| crystal | symmetry | method | result | expt. |
|---|---|---|---|---|
| ramsdellite-type TiO2 | - | r²SCAN | atomic volume 11.3 Å3/atom | volume = 11.43 Å³/atom (diffraction) |
| Ba4Ge3O10 | I4/mmm | r²SCAN | me* 0.30 m₀ | - |